First-principles data

1. orthorhombic In4LiSr (Cmcm): r2SCAN net spin moment 0.00 Bohr magnetons per atom
2. orthorhombic AuLiNa2Te2 (Ibam): r2SCAN mean atomic volume 28.9 Å³/atom
3. orthorhombic B3C2Th2 (Cmmm): r2SCAN ρ(300 K) for 8 nm × 8 nm wire from r2SCAN 29.0 μΩ cm
4. orthorhombic K2S2 (Immm): r2SCAN+rVV10 formation energy per atom -1.09 eV atom⁻¹; vs experiment: K2S2 (P-62m): formation enthalpy -432.2 kJ/mol (298 K)
5. orthorhombic AlLa2Y (Cmcm): r2SCAN mean atomic volume 29.7 Å³/atom
6. Tl4(OH)Cl3 (R3m): vdW-DF-cx net spin moment 0.00 Bohr magnetons per atom
7. Ag6ClF2 (P-3m1): r2SCAN+rVV10 formation energy per atom -0.65 eV atom⁻¹
8. tetragonal Ca3F4Sn (P4/mmm): r2SCAN+rVV10, for the best-conducting or the mean polarisation E_pl of the lowest plasmon mode (best-conducting or average polarization) 2.44 eV
9. SnO (P21/c): r2SCAN with independent particles and HSE06's gap ε_∞ (IPA) 5.66, polarization anisotropy of the absorption onset 0.47 eV, photovoltaic efficiency limit for an absorber thickness of 500 nm 12.4 %, absorption coefficient at 589 nm 0.00 per μm
10. tetragonal GeMg3Sr (I4mm): r2SCAN mean atomic volume 26.0 Å³/atom
11. orthorhombic F3Sb (Cmc2_1): r2SCAN net spin moment 0.00 Bohr magnetons per atom
12. tetragonal AgKSe (P4/nmm): r2SCAN Fröhlich coupling constant for electrons 1.29, large electron polaron binding energy 22.8 meV, Fröhlich α_h 3.15, large hole polaron binding energy 58.1 meV, average LO phonon energy 17 meV, high-frequency dielectric constant ε_∞ used in the polaron model 5.51
13. rhombohedral LiNO3 (R-3c): DD-r2SCANH calculated band gap 7.83 eV
14. cubic HfRe (Pm-3m): PBEsol formation energy per atom -0.28 eV atom⁻¹
15. hexagonal B2Ir3Th (P6/mmm): PBEsol crystal density 16.79 g/cm³, electronic DOS g(E_F) 0.37 per eV per atom
16. cubic PtV7 (Pm-3): r2SCAN net transport spin polarization along the majority-spin direction 0.0 %
17. monoclinic K2Mo2O7 (P2_1/c): r2SCAN+rVV10 pressure derivative of the average refractive index (dn/dP) 17.27 10⁻³ per GPa, maximum stress-optic coefficient 24.9 per TPa, maximum acousto-optical figure of merit n⁶p²/(ρv³) for longitudinal sound waves 47.51 10⁻¹⁵ s³/kg, max. Brillouin FOM (n⁷p²/ρv) 799.1 10⁻⁹ m² s/kg
18. LiGa2Al3 (P4/mmm): r2SCAN formation energy per atom -0.09 eV atom⁻¹
19. rhombohedral Ba2BiNbO6 (R-3): an optimally tuned hybrid with spin-orbit coupling calculated band gap 3.03 eV; vs experiment: Ba2BiNbO6 (double perovskite, R-3): band gap 2.8 eV (film, 300 K, UV-vis-NIR absorption)
20. Na2Sn2O3 (I213): r2SCAN, averaged at 300 K direction-averaged hole mass 0.11 m₀
21. cubic AlO4P (I-43d): r2SCAN+rVV10 (remark: without LO-TO splitting) ω_max(Γ) 1250 1/cm
22. LiBeBr3 (C2221): r2SCAN+rVV10 (remark: without LO-TO splitting) ω_max(Γ) 537 1/cm
23. rhombohedral AsGaOSr (R3m): an independent-particle absorption spectrum (r2SCAN, shifted to HSE06's gap) ε_∞ (IPA) 6.87, polarization anisotropy of the absorption onset 1.47 eV, calculated absorption onset offset E_onset − E_g 0.10 eV
24. rhombohedral CuRhY3 (R3): r2SCAN net transport spin polarization along the majority-spin direction 0.0 %, lowest intraband plasma frequency over all polarization directions 1.27 eV, intraband plasma frequency maximised over crystal directions 1.83 eV, resistivity scaling figure of merit ρ_0 × λ 33.6 10⁻¹⁶ Ω m², ρ_0λ along the optimal transport axis 23.0 10⁻¹⁶ Ω m², product of bulk resistivity and mean free path along the least favourable axis 43.6 10⁻¹⁶ Ω m²
25. rhombohedral PtTe (R-3m): r2SCAN+rVV10 exfoliation energy per unit area 41.0 meV/Å^2
26. monoclinic H2Se3Ti (P2_1): r2SCAN+D4 crystal density 3.65 g/cm³, energy above the lowest-energy combination of other phases 48 meV atom⁻¹, electronic DOS g(E_F) 0.06 per eV per atom
27. Mg2Zn2Nb2O9 (P-3c1), no spin: r2SCAN+rVV10 formation energy per atom -2.65 eV atom⁻¹
28. rock-salt FK: r2SCAN+rVV10 formation energy per atom -2.97 eV atom⁻¹; vs experiment: formation enthalpy -567 kJ/mol (298.15 K, National Bureau of Standards evaluated thermochemical data)
29. tetragonal Rh5Sn7 (I4mm): r2SCAN net spin moment 0.00 Bohr magnetons per atom
30. orthorhombic Hf2NSnZr (Cmcm): r2SCAN crystal density 10.85 g/cm³, energy above the lowest-energy combination of other phases 49 meV atom⁻¹, cohesive energy E_c 6.34 eV atom⁻¹, electronic DOS g(E_F) 0.47 per eV per atom
31. rhombohedral AlGeTe (R-3m): r2SCAN+D4 mean atomic volume 28.4 Å³/atom
32. cubic GaNi4Sc (F-43m): r2SCAN net spin moment 0.00 Bohr magnetons per atom